compound  symmetry  case  method  mean atomic volume [Å^3/atom]  observed
Ca₂Rh₃Zn  R3̄m  -  r2SCAN+D3(BJ)  17.3  -
YInW₂O₈  P3̄m1  -  DFT-PBEsol  19.1  -
cinnabar (HgS)  P3221  -0.8% biaxial strain in the (11-20) plane  DFT (LDA)  21.8  unstrained HgS (P3221): volume 23.55 Å³/atom (diffraction)
WSn  P6/mmm  -  PET-OMat-S (machine-learned potential)  21.7  -
In₂SnS  I4̄2d  under biaxial strain of -0.75% in the (001) plane  DFT-r2SCAN  30.9  -
CsPbBiBr₆  P312  -  PET-MAD-S 1.6 (machine-learned potential)  45.0  -
MgCd₂ZnO₄  R3m  -  DFT-r2SCAN  13.9  -
Ir₃Pt  P4/mmm  -  DFT-HSE06  14.3  -